| Crystal | Symmetry | Case | measured | Method | Remark | Result |
|---|---|---|---|---|---|---|
| NiAs-type MgTe | P63/mmc | - | MgTe (F-43m): band gap = 3.5 eV (quoted in the Experimental column of Table 1) | TPSSh | - | theoretical smallest direct gap 2.801 eV |
| K3NaN4I2 | Cm | - | - | r2SCAN | - | formation energy -0.74 eV/atom |
| In4As3Sb | Pmm2 | - | - | GFN1-xTB (tight binding) | without LO-TO splitting | highest zone-center phonon frequency 225 cm-1 |
| BaIr2Cu | R3m | -3.6% biaxial strain in the (0001) plane | - | HSE06 | without LO-TO splitting | highest zone-center phonon frequency 239 cm-1 |
| tetragonal YCo2Ge2 | I4/mmm | (001) biaxial strain, ε_∥ = +3%, ε_⊥ = 0 | - | r2SCAN | - | mean distance to the nearest neighbour 2.509 Å; shortest distance from Ge to its first shell of neighbours 2.349 Å; longest distance from Ge to its first shell of neighbours 2.645 Å |
| RbKSn2Sb2 | P4mm | - | - | r2SCAN | - | density of states within about 0.2 eV of the Fermi level 0.443 states/eV per atom |
| hexagonal ScRhGa | P-6m2 | - | - | mBEEF | - | volume 16.7 Å³/atom |
| Ti2Cu | Fmmm | - | - | r²SCAN+SOC | - | volume 15.2 Å³/atom |